Simulation summary

Nb3Ti2Mo2 (R-3m) / PET-OMat-S (machine-learned potential) (remark: without LO-TO splitting) / maximum zone-center phonon frequency (no LO-TO splitting): 224 cm-1
TaWZr2S8 (P3m1) / rVV10 (remark: without LO-TO splitting) / maximum zone-center phonon frequency (no LO-TO splitting): 390 cm-1
COTe (R3m), at 0.5 GPa / r²SCAN+D3(BJ) (remark: without LO-TO splitting) / maximum zone-center phonon frequency (no LO-TO splitting): 1971 cm-1
C34H42N6NiS4 (P-1), at 1 GPa / rVV10 (remark: doubtful: the cell isn't fully relaxed; without LO-TO splitting) / maximum zone-center phonon frequency (no LO-TO splitting): 3158 cm-1
1T-manganese ditelluride (P-3m1) / rev-vdW-DF2 (remark: without LO-TO splitting) / maximum zone-center phonon frequency (no LO-TO splitting): 236 cm-1 [observed: MnTe2 (Pa-3): highest zone-centre phonon 183 cm⁻¹ (single crystal, polarised Raman scattering)]
Hf3NiN (Cmcm) / PET-OMAD-S (machine-learned potential) (remark: without LO-TO splitting) / maximum zone-center phonon frequency (no LO-TO splitting): 519 cm-1
VNi (Pm-3m) / PET-OMat-S (machine-learned potential) (remark: without LO-TO splitting) / maximum zone-center phonon frequency (no LO-TO splitting): 179 cm-1
Lu6In2N (Fm-3m) / PET-OMat-S (machine-learned potential) (remark: without LO-TO splitting) / maximum zone-center phonon frequency (no LO-TO splitting): 371 cm-1